Crystal, Space group, Theory, Volume [Å³ per atom], experiment
Ti6Nb3FeCo2, "Cmmm, no. 65", DFT (PBEsol), 14.8, -
Ru2AgCu3, "Amm2, no. 38", r2SCAN+SOC, 13.4, -
Ag2GeS3, P21/c, MACE-MPA-0 (machine-learned potential), 23.9, Ag2GeS3 (Cmc21): volume 22.06 Å³/atom (diffraction)
GaInAsSb, "P2/m, no. 10", r2SCAN meta-GGA, 29.3, -
Sb6S3Se2Te4, "Cm, no. 8", PET-OMAD-S+D3(BJ) (machine-learned potential), 26.4, -
Ta2NbVN4, P-6m2, SevenNet-0 (machine-learned potential), 10.6, -
Cd3Zn3Te2S2Se2, "Cm, no. 8", PET-OMat-S (machine-learned potential), 27.3, -
Yb6O6SeS2, "P-31m, no. 162", r2SCAN meta-GGA, 15.6, -
In2GaAlPAs3, Fmm2, r2SCAN meta-GGA, 24.8, -
AgZnCdTlS4, "I-4, no. 82", HSE06 hybrid DFT, 24.1, -
Lu4Te3O4, "C2/m, no. 12", DFT (PBEsol), 19.2, -
InGaS2, I4/mcm, optB88-vdW, 23.6, -
LaLuTa2N4O2, "Fmm2, no. 42", HSE06 hybrid DFT, 12.5, -
Mg5VO6, "C2/m, no. 12", MACE-MPA-0 (machine-learned potential), 10.0, -
AsSCl, P3m1, r2SCAN+D3(BJ), 22.3, -
Cu3SnO4, "I4mm, no. 107", r2SCAN+D3(BJ), 14.1, -